Calculations on tetragonal NiMoGe2 (P4mm, no. 99) with GGA-PBEsol yield a density of 8.367 g cm⁻³, a mean nearest-neighbour (NN) spacing of 2.589 angstrom, a lattice constant a of 2.728 angstrom, a cell parameter along the c axis of 7.999 angstrom and an average nearest-neighbor distance at the 12-coordinate Ge site of 2.877 angstrom. Calculations on rhombohedral Cd2Pb2S3Se (R-3m, no. 166) with r2SCAN meta-GGA yield a density of 7.049 g cm⁻³, a mean nearest-neighbour (NN) spacing of 2.850 angstrom, a lattice constant a of 4.074 angstrom, a cell parameter along the c axis of 40.03 angstrom and an average nearest-neighbor distance at the 6-coordinate Cd site of 2.812 angstrom. With r2SCAN meta-GGA, we obtain for FrSr2F5 (I4/mmm) a density of 5.037 g cm⁻³, a mean nearest-neighbour (NN) spacing of 2.483 angstrom, a lattice constant a of 4.735 angstrom, a cell parameter along the c axis of 14.51 angstrom and an average nearest-neighbor distance at the 5-coordinate Sr site of 2.374 angstrom. Calculations on cubic CrV (Pm-3m, no. 221) with r2SCAN meta-GGA yield a density of 7.049 g cm⁻³, a mean nearest-neighbour (NN) spacing of 2.507 angstrom, a mean separation ⟨d⟩ between vanadium and its 8 closest neighbors of 2.507 angstrom and a mean separation ⟨d⟩ between chromium and its 8 closest neighbors of 2.507 angstrom. Calculations on Sr6SnO8 (Fm-3m) with r2SCAN meta-GGA yield a density of 4.928 g cm⁻³, a mean nearest-neighbour (NN) spacing of 2.347 angstrom, a lattice constant a of 10.13 angstrom and an average nearest-neighbor distance at the 6-coordinate Sn site of 2.133 angstrom. Calculations on cubic ThCdF6 (Fm-3m, no. 225) with r2SCAN meta-GGA yield a density of 4.297 g cm⁻³, a mean nearest-neighbour (NN) spacing of 2.224 angstrom, a lattice constant a of 8.915 angstrom and an average nearest-neighbor distance at the 6-coordinate Cd site of 2.223 angstrom. Calculations on cubic MoWV2 (Fm-3m, no. 225) with r2SCAN meta-GGA yield a density of 11.04 g cm⁻³, a mean nearest-neighbour (NN) spacing of 2.651 angstrom, a lattice constant a of 6.123 angstrom and an average nearest-neighbor distance at the 8-coordinate V site of 2.651 angstrom. With r2SCAN meta-GGA, we obtain for TaMo (Imma) a density of 13.77 g cm⁻³, a mean nearest-neighbour (NN) spacing of 2.746 angstrom, a lattice constant a of 3.218 angstrom, a lattice parameter b of 4.488 angstrom, a cell parameter along the c axis of 9.248 angstrom and an average nearest-neighbor distance at the 14-coordinate Ta site of 2.977 angstrom. Calculations on tetragonal Ru3Ti2Ta (P4/mmm, no. 123) with r2SCAN meta-GGA yield a density of 10.82 g cm⁻³, a mean nearest-neighbour (NN) spacing of 2.672 angstrom, a lattice constant a of 3.096 angstrom, a cell parameter along the c axis of 9.282 angstrom and an average nearest-neighbor distance at the 14-coordinate Ta site of 2.880 angstrom. Calculations on Hg5MgS4Te2 (P3m1) with GGA-PBEsol yield a density of 7.042 g cm⁻³, a mean nearest-neighbour (NN) spacing of 2.587 angstrom, a lattice constant a of 4.282 angstrom, a cell parameter along the c axis of 20.95 angstrom and an average nearest-neighbor distance at the 4-coordinate Hg site of 2.652 angstrom. With r2SCAN meta-GGA, we obtain for monoclinic AuK5I2Br2 (Cm, no. 8) a density of 3.373 g cm⁻³, a mean nearest-neighbour (NN) spacing of 3.352 angstrom, a lattice constant a of 16.04 angstrom, a lattice parameter b of 4.810 angstrom, a cell parameter along the c axis of 11.81 angstrom and a lattice angle β of the conventional cell of 119.5 deg. Calculations on tetragonal In2Co (I4/mcm, no. 140) with GGA-PBEsol yield a density of 8.752 g cm⁻³, a mean nearest-neighbour (NN) spacing of 2.650 angstrom, a lattice constant a of 6.233 angstrom, a cell parameter along the c axis of 5.637 angstrom and an average nearest-neighbor distance at the 15-coordinate In site of 3.190 angstrom. As measured, In2Co (CuMg2 type, Fddd) has a density of 8.68 g/cm³. Calculations on rhombohedral Zn3HgS3Se (R3m, no. 160) with r2SCAN meta-GGA yield a density of 5.442 g cm⁻³, a mean nearest-neighbour (NN) spacing of 2.388 angstrom, a lattice constant a of 7.915 angstrom, a cell parameter along the c axis of 9.649 angstrom and an average nearest-neighbor distance at the 4-coordinate Hg site of 2.557 angstrom. With r2SCAN meta-GGA, we obtain for monoclinic BaO2 (C2/m, no. 12) a density of 5.648 g cm⁻³, a mean nearest-neighbour (NN) spacing of 1.883 angstrom, a lattice constant a of 7.845 angstrom, a lattice parameter b of 3.810 angstrom, a cell parameter along the c axis of 3.810 angstrom and a lattice angle β of the conventional cell of 119.1 deg. Experiment gives BaO2 (tetragonal, I4/mmm) a density of 5.43 g/cm³. With HSE06 hybrid DFT, we obtain for monoclinic Ca6SeS5 (C2/m, no. 12) a density of 2.809 g cm⁻³, a mean nearest-neighbour (NN) spacing of 2.840 angstrom, a lattice constant a of 7.030 angstrom, a lattice parameter b of 12.18 angstrom, a cell parameter along the c axis of 7.029 angstrom and a lattice angle β of the conventional cell of 109.5 deg. With r2SCAN meta-GGA, we obtain for orthorhombic LiCuPt2 (Pmmm, no. 47) a density of 14.16 g cm⁻³, a mean nearest-neighbour (NN) spacing of 2.658 angstrom, a lattice constant a of 2.690 angstrom, a lattice parameter b of 3.705 angstrom, a cell parameter along the c axis of 5.418 angstrom and an average nearest-neighbor distance at the 12-coordinate Li site of 2.671 angstrom. With r2SCAN meta-GGA, we obtain for trigonal CdHgSe2 (P3m1, no. 156) a density of 6.689 g cm⁻³, a mean nearest-neighbour (NN) spacing of 2.665 angstrom, a lattice constant a of 4.357 angstrom, a cell parameter along the c axis of 14.22 angstrom and an average nearest-neighbor distance at the 4-coordinate Cd site of 2.661 angstrom. With r2SCAN meta-GGA, we obtain for tetragonal Cd4S2SeTe (I-4, no. 82) a density of 5.253 g cm⁻³, a mean nearest-neighbour (NN) spacing of 2.601 angstrom, a lattice constant a of 6.115 angstrom, a cell parameter along the c axis of 12.18 angstrom and an average nearest-neighbor distance at the 4-coordinate Cd site of 2.648 angstrom. Calculations on hexagonal AlHfB4 (P6/mmm, no. 191) (SL with (m, n) = (2, 2)) with r2SCAN meta-GGA yield a density of 7.471 g cm⁻³, a mean nearest-neighbour (NN) spacing of 1.987 angstrom, a lattice constant a of 3.057 angstrom, a cell parameter along the c axis of 13.66 angstrom, a mean separation ⟨d⟩ between hafnium and its 12 closest neighbors of 2.515 angstrom and a mean separation ⟨d⟩ between aluminum and its 12 closest neighbors of 2.398 angstrom. With r2SCAN meta-GGA, we obtain for tetragonal GaNiV (I4mm, no. 107) a density of 8.010 g cm⁻³, a mean nearest-neighbour (NN) spacing of 2.507 angstrom, a lattice constant a of 2.676 angstrom, a cell parameter along the c axis of 10.38 angstrom and an average nearest-neighbor distance at the 14-coordinate Ni site of 2.707 angstrom. With r2SCAN meta-GGA, we obtain for hexagonal SnCuO2 (P6_3/mmc, no. 194) a density of 6.952 g cm⁻³, a mean nearest-neighbour (NN) spacing of 2.060 angstrom, a lattice constant a of 3.081 angstrom, a cell parameter along the c axis of 12.45 angstrom and an average nearest-neighbor distance at the 6-coordinate Cu site of 2.047 angstrom. Calculations on hexagonal ScSCl (P-6m2, no. 187) with HSE06+D3 yield a density of 2.357 g cm⁻³, a mean nearest-neighbour (NN) spacing of 2.480 angstrom, a lattice constant a of 4.285 angstrom, a cell parameter along the c axis of 4.983 angstrom and an average nearest-neighbor distance at the 4-coordinate Sc site of 2.478 angstrom. Calculations on orthorhombic Pt2PdK2Te4 (Fmmm, no. 69) with HSE06 hybrid DFT yield a density of 6.255 g cm⁻³, a mean nearest-neighbour (NN) spacing of 2.882 angstrom, a lattice constant a of 7.069 angstrom, a lattice parameter b of 11.55 angstrom, a cell parameter along the c axis of 14.11 angstrom and a mean separation ⟨d⟩ between platinum and its 4 closest neighbors of 2.623 angstrom. With r2SCAN meta-GGA, we obtain for tetragonal ReTi2B2 (P4/mbm, no. 127) a density of 9.065 g cm⁻³, a mean nearest-neighbour (NN) spacing of 2.157 angstrom, a lattice constant a of 5.927 angstrom, a cell parameter along the c axis of 3.166 angstrom and an average nearest-neighbor distance at the 12-coordinate Re site of 2.596 angstrom. When it is measured, a = 5.898, c = 3.189 Å (diffraction). Calculations on monoclinic PtZrSTeSe2 (Cm, no. 8) with r2SCAN+D3(BJ) yield a density of 7.121 g cm⁻³, a mean nearest-neighbour (NN) spacing of 2.531 angstrom, a lattice constant a of 12.12 angstrom, a lattice parameter b of 7.505 angstrom, a cell parameter along the c axis of 8.662 angstrom and a lattice angle β of the conventional cell of 134.4 deg. With HSE06 hybrid DFT, we obtain for Mg3Hf3Ir3In2Ga (Imm2) a density of 11.97 g cm⁻³, a mean nearest-neighbour (NN) spacing of 2.761 angstrom, a lattice constant a of 4.594 angstrom, a lattice parameter b of 13.77 angstrom, a cell parameter along the c axis of 6.508 angstrom and a mean separation ⟨d⟩ between indium and its 8 closest neighbors of 2.853 angstrom. With r2SCAN+D3(BJ), we obtain for monoclinic NbOI2 (C2, no. 5) a density of 5.519 g cm⁻³, a mean nearest-neighbour (NN) spacing of 2.332 angstrom, a lattice constant a of 15.40 angstrom, a lattice parameter b of 3.903 angstrom, a cell parameter along the c axis of 7.530 angstrom and a lattice angle β of the conventional cell of 105.4 deg. Measurements on it find a = 15.18, b = 3.92, c = 7.52 Å (on the paper's own axes). With r2SCAN+D3(BJ), we obtain for Zr2SnPtSe4Te4 (Cm) a density of 6.588 g cm⁻³, a mean nearest-neighbour (NN) spacing of 2.648 angstrom, a lattice constant a of 12.82 angstrom, a lattice parameter b of 7.728 angstrom, a cell parameter along the c axis of 9.126 angstrom and a lattice angle β of the conventional cell of 132.5 deg. With r2SCAN meta-GGA, we obtain for cubic PdPtMgSi (F-43m, no. 216) a density of 10.19 g cm⁻³, a mean nearest-neighbour (NN) spacing of 2.656 angstrom, a lattice constant a of 6.133 angstrom and an average nearest-neighbor distance at the 8-coordinate Si site of 2.656 angstrom. With r2SCAN meta-GGA, we obtain for triclinic Hg4Cd2Se3S3 (P1, no. 1) a density of 6.840 g cm⁻³, a mean nearest-neighbour (NN) spacing of 2.581 angstrom, a lattice constant a of 6.976 angstrom, a lattice parameter b of 7.390 angstrom, a cell parameter along the c axis of 7.392 angstrom and a mean separation ⟨d⟩ between sulfur and its 4 closest neighbors of 2.563 angstrom. Calculations on orthorhombic GaAl2YN4 (Pmm2, no. 25) with HSE06 hybrid DFT yield a density of 4.542 g cm⁻³, a mean nearest-neighbour (NN) spacing of 1.958 angstrom, a lattice constant a of 3.264 angstrom, a lattice parameter b of 6.652 angstrom, a cell parameter along the c axis of 4.522 angstrom and an average nearest-neighbor distance at the 4-coordinate Al site of 1.927 angstrom. Calculations on tetragonal GaPt6Hf (P4/mmm, no. 123) with r2SCAN meta-GGA yield a density of 18.95 g cm⁻³, a mean nearest-neighbour (NN) spacing of 2.798 angstrom, a lattice constant a of 5.612 angstrom, a cell parameter along the c axis of 3.947 angstrom and an average nearest-neighbor distance at the 12-coordinate Pt site of 2.801 angstrom.